First-principles data

With GGA-PBEsol, we obtain for ordered Hg$_{0.5}$Zn$_{0.5}$Al$_3$ (space group P4/mmm, #123) (-2.4% biaxial strain in the (110) plane) a mean atomic volume of 16.5 Å³/atom.
Calculations on Sn$_2$SiGe$_3$ (space group P3m1, #156) with r²SCAN yield a mean atomic volume of 26.3 Å³/atom.
Calculations on ordered GeS$_{0.5}$Se$_{0.5}$ (space group R-3m, #166) with SevenNet-0 (machine-learned potential) yield a mean atomic volume of 21.7 Å³/atom.
Calculations on YSc$_2$N$_3$ (space group I4/mmm, #139) with PET-OMat-S (machine-learned potential) yield a mean atomic volume of 12.7 Å³/atom.
When unstrained MoSi2 (I4/mmm) is measured, the volume is 13.42 Å³/atom (diffraction). With PET-OMAD-S (machine-learned potential), we obtain for tetragonal MoSi$_2$ (+1.6% uniaxial strain along [110]) a mean atomic volume of 13.4 Å³/atom.
As measured, RbGeI3 (Pm-3m) at ambient pressure has a volume of 43.07 Å³/atom (diffraction). With r²SCAN, we obtain for RbGeI3 (space group Pm-3m) (at 0.5 GPa) a mean atomic volume of 40.8 Å³/atom.
Calculations on ordered Hf$_{0.5}$Zr$_{0.5}$SnO$_4$ (space group Pm, #6) with GGA-PBEsol yield a mean atomic volume of 18.7 Å³/atom.
With PBE+D3(BJ), we obtain for ordered W$_{0.5}$Mo$_{0.5}$Se$_2$ (space group Pmmn, #59) (+1% uniaxial strain along [010]) a mean atomic volume of 20.0 Å³/atom.